{"formula": "Th2P2SeS", "sg": "P21/m", "case": "under 3 GPa", "xc": "SevenNet-l3i5 (machine-learned potential)", "volume [Å³/atom]": 21.8}
{"formula": "CsCl-type SiRu", "case": "+0.8% equibiaxial strain in (001)", "xc": "PBEsol", "volume [Å³/atom]": 12.5}
{"formula": "B2 NiSi", "sg": "Pm-3m", "xc": "PBE", "volume [Å³/atom]": 11.4, "observed": "NiSi (Pnma): volume 12.15 Å³/atom (diffraction)"}
{"formula": "In2GaNAs2", "sg": "Imm2", "case": "+1.6% equibiaxial strain in (010)", "xc": "PBE", "volume [Å³/atom]": 22.9}
{"formula": "Sb2Te3 (antimony tritelluride)", "sg": "R-3m", "case": "-1% equibiaxial strain in (0001)", "xc": "r²SCAN+D3(BJ)", "volume [Å³/atom]": 32.4, "observed": "unstrained Sb2Te3 (R-3m): volume 31.97 Å³/atom (302 K, diffraction)"}
{"formula": "NiAs-type platinum monobismuthide", "sg": "P63/mmc", "xc": "PBEsol", "volume [Å³/atom]": 22.6, "observed": "volume 22.13 Å³/atom (diffraction)"}
{"formula": "HfAu2", "sg": "I4/mmm", "case": "under 4 GPa", "xc": "PBEsol", "volume [Å³/atom]": 17.5}
{"formula": "C14 SrMg2", "sg": "P63/mmc", "xc": "PET-OMAD-S (machine-learned potential)", "volume [Å³/atom]": 30.4, "observed": "volume 31.40 Å³/atom (diffraction)"}
{"formula": "ordered Sc0.5In0.5N", "sg": "R-3m", "case": "uniaxial strain ε = +2.4% along [1-100]", "xc": "PET-MAD-S 1.6+D3(BJ) (machine-learned potential)", "volume [Å³/atom]": 11.9}
{"formula": "Au2Ag", "sg": "P63/mmc", "xc": "PET-OMAD-S (machine-learned potential)", "volume [Å³/atom]": 17.1}
{"formula": "SrHfZn4Sb4", "sg": "P2/m", "xc": "PBEsol", "volume [Å³/atom]": 23.1}
{"formula": "Hf3ZrS5Se3", "sg": "Pm", "case": "uniaxial strain ε = +3% along [100]", "xc": "LDA", "volume [Å³/atom]": 21.9}
{"formula": "BeSc2P2S", "sg": "P-6m2", "xc": "PBE", "volume [Å³/atom]": 21.4}
{"formula": "A15 Mo3Pt", "case": "-1% equibiaxial strain in (111)", "xc": "EAM (force field)", "volume [Å³/atom]": 15.9, "observed": "unstrained Mo3Pt (Pm-3n): volume 15.50 Å³/atom (diffraction)"}
{"formula": "MgZnO2", "sg": "R-3m", "case": "-2% uniaxial strain along [0001]", "xc": "AM05", "volume [Å³/atom]": 9.5}
{"formula": "Hf3Ni2Si3", "sg": "Cmcm", "case": "-3% biaxial strain in the (001) plane", "xc": "PBEsol", "volume [Å³/atom]": 14.3, "observed": "unstrained Hf3Ni2Si3 (Cmcm): volume 15.35 Å³/atom (diffraction)"}